| compound | space group | case | theory | remark | result | expt. |
|---|---|---|---|---|---|---|
| Cd3SeTe2 | P3m1 | - | DFT-r2SCAN | - | lattice constant a 4.537 Å; lattice constant c 22.28 Å | - |
| Sn$_{2}$InCuP$_{4}$ | I$\bar{4}$ | neutral V$_\text{In}$, 32 atoms per supercell, pure elements as reference | DFT-PBEsol | - | defect formation energy 3.05 eV | - |
| Pd2Ni3 | C2/m | (100) surface, 11.2 Å film | DFT (LDA) | - | net moment 0.54 μB per atom | - |
| Hf3As2S3 | P-62m | (10-10) surface, 12.3 Å film | DFT-r2SCAN | doubtful | density of states within about 0.2 eV of the Fermi level 0.095 states/eV per atom | - |
| Zr$_{3}$C | P6$_{3}$22 | - | DFT-PBE | doubtful: it includes the strain energy of another functional's geometry | energy of formation -0.42 eV per atom | - |
| Al4AsP3 | P-43m | neutral As-on-Al antisite, 32-atom cell, from the pure elements | SCAN | doubtful: it includes the strain energy of another functional's geometry | defect formation energy 2.90 eV | - |
| AlGaCo$_{2}$(110) surface | P4/mmm | t$_{film}$ = 6.1 Å | DFT-PBE | - | work function 4.80 eV | - |
| GaCuS$_{2}$(100) surface | Pmn2$_{1}$ | t$_{film}$ = 5.7 Å | r²SCAN+D3(BJ)-ATM | - | calculated smallest direct gap 1.120 eV | bulk GaCuS2 (I-42d): band gap 2.5 eV (10 K, free-exciton photoluminescence) |
| Si2CGe | R3m | As substituting for C, 1 in 7 | DFT-PBEsol | doubtful | substitution energy -0.66 eV | - |
| Cu$_{2}$NiCo(100) surface | I$\bar{4}$m2 | t$_{film}$ = 3.5 Å | DFT-PBEsol | - | mean distance to the nearest neighbour 2.358 Å; distance between the film's outermost nuclei 2.171 Å; shortest distance between two atoms 2.291 Å | - |
| SnZn$_{2}$GeO$_{6}$ | R3 | Li$_\text{Zn}$ (3-fold site), 25% Li doping | mBJ | - | net spin moment of the cell 1 μB; largest spin moment on one atom 0.123 μB | - |
| Ti | - | (0001)-oriented film, approx. thickness 14 Å, Nb instead of the outermost Ti | DFT-PBE | - | mean distance to the nearest neighbour 2.882 Å; height between the outermost atoms 11.76 Å; distance from a replaced site to the nearest atom of the rest of the film 2.910 Å | - |
| CsCl-type AlIr(110) surface | - | t$_{film}$ = 10.6 Å | DFT-PBEsol | - | surface energy 2.08 J/m² | - |
| C49 TiSi$_{2}$ | - | Hf$_\text{Ti}$, 25% Hf doping | MS2 | - | density of states within about 0.4 eV of the Fermi level 0.273 states/eV per atom | - |
| SnGe$_{4}$STe$_{4}$ | Cm | neutral V$_\text{Ge}$ (site 1 of 4), 30 atoms per supercell, pure elements as reference | RPBE | - | defect formation energy 0.89 eV | - |
| ZrHfCN(11$\bar{2}$0) surface | R3m | t$_{film}$ = 9.7 Å | DFT-PBEsol | - | work function 3.25 eV | - |